Calculated properties

evGW0@r²SCAN run on MgGeN2 (Cm) finished: theoretical minimum direct energy gap = 3.319 eV [measured: MgGeN2 (Pna21): band gap = 4.28 eV (film, optical transmittance)]
rVV10 run on C4H3BrN2 (P21/c), under 6 GPa finished: theoretical minimum direct energy gap = 2.879 eV
DFT-r2SCAN run on PbCdSnTe3 (P3m1), +3.6% (0001) biaxial strain, out-of-plane dimension fixed finished: theoretical minimum direct energy gap = 0.981 eV
r²SCANh run on Cd2Pb2SeTe3 (Amm2) finished: theoretical minimum direct energy gap = 1.679 eV, median optical transition energy E_med = 4.374 eV
AM05 run on CaZrSeO6 (P312), cell parameters taken from CaZrTeO6 finished: theoretical minimum direct energy gap = 1.965 eV
DFT-HSE06 run on ordered Mg0.5Zn0.5Te (Pmn21), +3% strain along the [100] axis, no transverse cell relaxation finished: theoretical minimum direct energy gap = 2.420 eV, energy relative to the unstrained structure = 5.606 meV atom⁻¹, σ (uniaxial, tension positive) = 1.942 GPa
DFT-HSE06 run on TaNbO5 (Cm), +1.5% shear strain between [001] and [010] finished: theoretical minimum direct energy gap = 4.541 eV, energy relative to the unstrained structure = 0.288 meV atom⁻¹, σ_shear = 0.340 GPa
DFT-HSE06 run on ordered GeSe0.5S1.5 (Pmc21) (remark: doubtful) finished: theoretical minimum direct energy gap = 1.098 eV
GW (G0W0@PBE) run on C8H26Al2N4 (P-1), at 4.5 GPa finished: theoretical minimum direct energy gap = 6.083 eV
PBE0@PBE run on BiBr3 (P21/c), +1% uniaxial strain along [010] finished: theoretical minimum direct energy gap = 4.114 eV
DFT-HSE06 run on Cd2Pb3Sn3S8 (Pmm2) finished: theoretical minimum direct energy gap = 0.174 eV
DFT-r2SCAN run on InAl6P7 (R3m) finished: theoretical minimum direct energy gap = 2.477 eV
HSEsol run on Pb2ScBiO6 (R-3) finished: theoretical minimum direct energy gap = 2.768 eV
evGW@r²SCAN run on Sr3Sb2O8 (R-3m), (0001) in-plane biaxial strain of +2% finished: theoretical minimum direct energy gap = 5.715 eV
DD-PBE0 run on PNO2F6 (C2/m) finished: theoretical minimum direct energy gap = 9.909 eV
r²SCAN+D3(BJ) run on C12Cl8N4S2 (C2/m), under 1 GPa finished: theoretical minimum direct energy gap = 0.181 eV
MS0 run on LaLuAl2O6 (P-3m1) finished: theoretical minimum direct energy gap = 4.353 eV
DFT-PBEsol run on PbB2HfO6 (R-3) finished: theoretical minimum direct energy gap = 4.285 eV
DFT (LDA) run on cinnabar-type CdTe (remark: doubtful: the gap is so narrow that the bands may be crossed or inverted) finished: theoretical minimum direct energy gap = 0.153 eV [measured: CdTe (F-43m): band gap = 1.47 eV (300 K)]
r²SCAN+D3(BJ) run on Bi2Se2Te (R3m), (0001) in-plane biaxial strain of +1% finished: theoretical minimum direct energy gap = 0.530 eV [measured: unstrained Bi2Se2Te (alloy, R-3m): band gap = 0.25 eV (ARPES at 10-80 K)]
DFT-r2SCAN run on LaY2Sc3O9 (Cm) finished: theoretical minimum direct energy gap = 3.933 eV
DD-r²SCANH run on Cs3NbO4 (Imm2) finished: theoretical minimum direct energy gap = 6.473 eV
r²SCANh run on Cd5BeS3Te3 (Cm), -3.6% biaxial strain in the (001) plane finished: theoretical minimum direct energy gap = 1.620 eV
GLLB-SC run on SiO2 (P1), ε_[100] = +1%, uniaxial finished: theoretical minimum direct energy gap = 10.42 eV [measured: unstrained SiO2 (P42/mnm): optical gap = 8.75 eV (single crystal, 290 K, optical absorption threshold)]
HSE06+D3(BJ) run on Ti4SnSe10 (P-3m1) (remark: doubtful) finished: theoretical minimum direct energy gap = 0.777 eV
r²SCANh run on C2H6Cl5SeTa (Cmc21) finished: theoretical minimum direct energy gap = 3.247 eV
DFT-PBEsol run on BaSrLaNbO6 (Cm) finished: theoretical minimum direct energy gap = 3.391 eV
WC run on CdTiO3 (Pnma) finished: theoretical minimum direct energy gap = 2.186 eV [measured: band gap = 2.8 eV (powder, diffuse reflectance)]
DFT-HSE06 run on W2AlInO8 (Cm) finished: theoretical minimum direct energy gap = 2.203 eV
DD-PBE0 run on Al2SbP (I-42d), at 0.5 GPa finished: theoretical minimum direct energy gap = 1.222 eV, median optical transition energy E_med = 4.720 eV
r²SCAN+D3(BJ) run on C3H7NO2S (P212121) finished: theoretical minimum direct energy gap = 5.183 eV
DFT-HSE06 run on Pb3SnSe2Te2 (P4mm) finished: theoretical minimum direct energy gap = 0.681 eV